{"formula": "ZnSnSb₂", "sg": "I-42d", "case": "(001) plane strained biaxially by +1.2%", "xc": "DFT-LDA", "mean atomic volume [Å^3/atom]": 30.4}
{"formula": "Ti₃LiAl₂", "sg": "Cmmm", "xc": "HSE12s", "calculated band gap Eg [eV]": 0.00}
{"formula": "Cs₂GeCl₄Br₂", "sg": "I4/mmm", "xc": "DFT (PBEsol)", "me* [m_e]": 0.52}
{"formula": "CaZnGa₃", "sg": "I-4m2", "xc": "PET-OMat-S (machine-learned potential)", "K0 [GPa]": 51}
{"formula": "MnHfCl₆", "sg": "R-3", "xc": "DFT-LDA", "largest atomic spin magnetic moment [μ_B]": 4.364}
{"formula": "ordered Sn₀.₄Si₀.₄Ge₀.₂", "sg": "R3m", "case": "uniaxially strained by -2.4% along [0001], zero transverse strain", "xc": "GFN1-xTB (tight binding)", "energy relative to the unstrained structure [meV atom⁻¹]": 5.737, "uniaxial stress (tension positive) [GPa]": -2.942}
{"formula": "Sr₄AsSe₂I", "sg": "P2/m", "xc": "B3LYP", "mean atomic volume [Å^3/atom]": 34.4}
{"formula": "NbPd₂", "sg": "Immm", "xc": "r2SCAN meta-GGA", "largest Pd–ligand distance in the first coordination shell [Å]": 2.827}
{"formula": "Pb₃SnSeTe₃", "sg": "P4/mmm", "case": "(001) plane strained biaxially by +1%", "xc": "optB88-vdW", "remark": "without LO-TO splitting", "highest-frequency Γ mode without LO–TO splitting [cm-1]": 112}
{"formula": "PbCd2ZnSe4", "sg": "Pm", "xc": "HSE06 hybrid DFT", "remark": "without LO-TO splitting", "highest-frequency Γ mode without LO–TO splitting [cm-1]": 208}
{"formula": "Cu3Au-type PtCu₃", "case": "(001) plane strained biaxially by +2.4%", "xc": "SevenNet-0 (machine-learned potential)", "mean atomic volume [Å^3/atom]": 13.0}
{"formula": "Ba₂SrMn₂O₈", "sg": "R-3m", "xc": "optB88-vdW", "largest atomic spin magnetic moment [μ_B]": 1.529}
{"formula": "Th2NSbO", "sg": "P3m1", "xc": "r2SCAN meta-GGA", "theoretical density [g cm⁻³]": 9.451, "nearest-neighbor distance averaged over all atoms [Å]": 2.525, "unit-cell parameter a [Å]": 4.113, "lattice parameter c [Å]": 7.385, "⟨d⟩ from the Sb site to its 12 NNs [Å]": 3.467, "observed": "Th2NSbO ((Na0.25Bi0.75)2O2Cl type, I4/mmm): density = 9.76 g/cm³ (oxygen saturated, X-ray density)"}
{"formula": "TiRu₃", "sg": "Pm-3m", "xc": "HSE06 hybrid DFT", "mean atomic volume [Å^3/atom]": 13.8}
{"formula": "LiBiF₆", "sg": "P312", "xc": "HSE06 hybrid DFT", "lowest optical-branch frequency at the BZ center (negative for an imaginary mode) [cm-1]": 109.5}
{"formula": "PtAuSn₄", "sg": "P4/mmm", "xc": "HSE06 hybrid DFT", "mean atomic volume [Å^3/atom]": 23.9}
{"formula": "LaRu₂Si₂N", "sg": "I4/mmm", "case": "[110] axis strained uniaxially by +1.5%", "xc": "HSE06 hybrid DFT", "mean atomic volume [Å^3/atom]": 15.9}
{"formula": "Zr2AgGa", "sg": "P4/mmm", "xc": "DFT-LDA", "heat of formation [eV atom⁻¹]": -0.39}
{"formula": "NbS", "sg": "P6₃/mmc", "case": "from an initial WZ structure", "xc": "PBEsol+DMFT", "largest local d moment surviving at long times in the paramagnet [μ_B]": 0.188, "maximum equal-time d-shell moment [μ_B]": 1.763, "ratio of the quasiparticle effective mass to the band mass": 1.161}
{"formula": "CrCu₃Te₄", "sg": "P-43m", "xc": "optB88-vdW", "DOS within ~0.4 eV of EF [states/eV per atom]": 0.439, "spin polarisation near the Fermi level [%]": 61.41, "largest atomic spin magnetic moment [μ_B]": 1.622}
{"formula": "ordered HfTe₁.₅Se₀.₅", "sg": "Cm", "xc": "HSE06+D3(BJ)", "remark": "doubtful: it includes the strain energy of another functional's geometry", "HfSe₂–HfTe₂ mixing energy (P-3m1 endmembers as reference) [meV atom⁻¹]": 9.182}
{"formula": "ordered Cs₀.₅K₀.₅BeBr₃", "sg": "Cm", "case": "(100) plane strained biaxially by +0.75%", "xc": "DFT (PBEsol)", "direction-averaged optical dielectric constant": 2.958, "polarization-averaged long-wavelength refractive index": 1.720}
{"formula": "YZn2Al2", "sg": "I4/mmm", "xc": "r2SCAN meta-GGA", "heat of formation [eV atom⁻¹]": -0.47}
{"formula": "HfTi₃CN", "sg": "Amm2", "xc": "DFT (PBEsol)", "K0 [GPa]": 204}
{"formula": "ordered AgScS₁.₅Se₀.₅", "sg": "C2", "xc": "PBEsol0", "calculated band gap Eg [eV]": 3.33}
{"formula": "Ta₂Ti₂Ir₃Rh", "sg": "Fmmm", "xc": "r2SCAN meta-GGA", "heat of formation [eV atom⁻¹]": -0.72}
{"formula": "anti-ThCr2Si2-type Er₂BiO₂", "sg": "I4/mmm", "xc": "DFT (PBEsol)", "DOS within ~0.2 eV of EF [states/eV per atom]": 2.287, "spin polarisation near the Fermi level [%]": -94.40, "largest atomic spin magnetic moment [μ_B]": 2.711}
{"formula": "CsBaIrH₆", "sg": "F-43m", "xc": "PET-OMat-S+D3(BJ) (machine-learned potential)", "lowest optical-branch frequency at the BZ center (negative for an imaginary mode) [cm-1]": 75.94}
{"formula": "InMoO4F", "sg": "C2/m", "case": "-3% uniaxial strain along [001]", "xc": "r2SCAN meta-GGA", "unit-cell parameter a [Å]": 9.141, "b [Å]": 7.115, "theoretical density [g cm⁻³]": 4.153, "nearest-neighbor distance averaged over all atoms [Å]": 1.858, "shortest F nearest-neighbour distance [Å]": 2.100, "largest F–ligand distance in the first coordination shell [Å]": 2.128}
{"formula": "ordered Rh₃As₁.₅P₀.₅", "sg": "Fmm2", "xc": "DFT (PBEsol)", "DOS within ~0.4 eV of EF [states/eV per atom]": 0.582, "ω_max(Γ) of the simulation cell [cm-1]": 431.4}
{"formula": "Eu₃InO", "sg": "Pm-3m", "xc": "DFT (PBEsol)", "remark": "without LO-TO splitting", "highest-frequency Γ mode without LO–TO splitting [cm-1]": 249}
{"formula": "zircon LuVO₄", "xc": "r2SCAN meta-GGA", "mean atomic volume [Å^3/atom]": 12.8, "observed": "volume = 12.80 Å³/atom (298 K, diffraction)"}